CuCrO2 (P63/mmc): calculated and measured properties

Lattice constant c. Calculations give 11.31 Å with PBEsol. Measurements give 11.4 Å (diffraction).

Volume. Calculations give 11.23 Å³/atom with rigid-ion Morse (force field), 10.82 Å³/atom with r²SCAN, 11.51 Å³/atom with MACE-MPA-0 (machine-learned potential), 10.76 Å³/atom with PBEsol, 10.82 Å³/atom with r2SCAN+U+rVV10 and 10.93 Å³/atom with r2SCAN+U. Measurements give 10.92 Å³/atom (diffraction).

Lattice constant a. Calculations give 2.964 Å with PBEsol. In the lab it is 2.974 Å (diffraction).